[PBE+D3(BJ)] Pt2SSe3 (P3m1): ΔE_f = -0.39 eV atom⁻¹
[PBE+U] layered Li2MnO3 (C2/m), +1.6% uniaxial strain parallel to [010]: maximum local spin moment = 2.927 μ_B [experiment: unstrained Li2MnO3 (monoclinic layered honeycomb, C2/m): ordered moment 2.29 μB (single crystal, for Mn, 10 K, single-crystal neutron diffraction)]
[LAK] tantalum pentoxide (Pbam), (001) biaxial strain, ε = -3%: calculated electronic band gap = 3.66 eV [experiment: unstrained Ta2O5 (phase not stated): band gap 4.0 eV]
[AM05] Ni3SnBi (P-6m2) (remark: doubtful: it includes the strain energy of another functional's geometry): ΔE_f = 0.01 eV atom⁻¹
[SevenNet-0 (machine-learned potential)] Sr2ZrPbO6 (P4mm): volume per atom = 15.4 A^3/atom
[PET-OMat-S (machine-learned potential)] TaNiGeSi (Pmn21) (remark: without LO-TO splitting): highest phonon wavenumber at q = 0 (without LO–TO splitting) = 338 cm⁻¹
[GGA-PBEsol] Ge2SiN4 (Cc), [100]–[010] shear strain: +3.6% (remark: doubtful): hole effective mass (harmonic mean over directions) = 1.323 m0
[GGA-PBE] Zr3Si3N8 (P31c): calculated E_g^dir = 2.157 eV